* C9H14N2O7 (space group P21): r2SCAN+rVV10 mean atomic volume 8.4 Å³ per atom
* Fr2Cu3SnF12 (space group R-3m): r2SCAN mean atomic volume 16.8 Å³ per atom
* Mg3IrPd2In3 (space group P-62m): r2SCAN mean atomic volume 18.5 Å³ per atom
* C16H14BrNO2 (space group P21): r2SCAN+rVV10 mean atomic volume 10.1 Å³ per atom
* K3CrBr6 (space group P21/c): r2SCAN+U+rVV10 mean atomic volume 31.6 Å³ per atom
* Na2In2SnSe6 (space group C2/m): r2SCAN+rVV10 mean atomic volume 25.4 Å³ per atom
* RhAl5 (space group Pmma): r2SCAN mean atomic volume 16.4 Å³ per atom
* C26H18Mn4N20O10 (space group P-1): r2SCAN+rVV10 mean atomic volume 10.2 Å³ per atom
* Cs2YNpO6 (space group R-3m): r2SCAN mean atomic volume 18.6 Å³ per atom
* Ba3Au3Zn2 (space group Cmcm): r2SCAN mean atomic volume 29.6 Å³ per atom
* TmRh4B4 (space group Ccce): r2SCAN mean atomic volume 11.5 Å³ per atom
* Li2FeCrO4 (space group P-1): r2SCAN+U mean atomic volume 8.9 Å³ per atom
* Ce2PmHoN4 (space group P2/m): r2SCAN mean atomic volume 15.8 Å³ per atom
* tetragonal K2ReCl6 (space group P4/mnc): r2SCAN+rVV10 mean atomic volume 25.6 Å³ per atom; vs experiment: K2ReCl6 (Fm-3m): volume = 26.64 Å³/atom (diffraction)
* K4SbBr (space group C2/c): r2SCAN+rVV10 mean atomic volume 46.3 Å³ per atom
* CaAsSe3 (space group P1): r2SCAN+rVV10 mean atomic volume 26.3 Å³ per atom
* CoPd5Cu2 (space group I4/mmm): r2SCAN mean atomic volume 13.8 Å³ per atom
* Ho4RuBr5 (space group P42/nnm): r2SCAN+rVV10 mean atomic volume 28.2 Å³ per atom
* UOBr (space group R-3m): r2SCAN+rVV10 mean atomic volume 22.4 Å³ per atom
* La4MgZn2Al (space group R-3m): r2SCAN mean atomic volume 28.1 Å³ per atom
* Cu3Te2Se (space group Imm2): r2SCAN mean atomic volume 23.2 Å³ per atom
* ZrInSn2 (space group P4/mmm): r2SCAN mean atomic volume 23.7 Å³ per atom
* Cu2ZnOsO6 (space group C2/c): r2SCAN+U mean atomic volume 11.3 Å³ per atom
* Li5In4 (space group P-3m1): r2SCAN mean atomic volume 19.3 Å³ per atom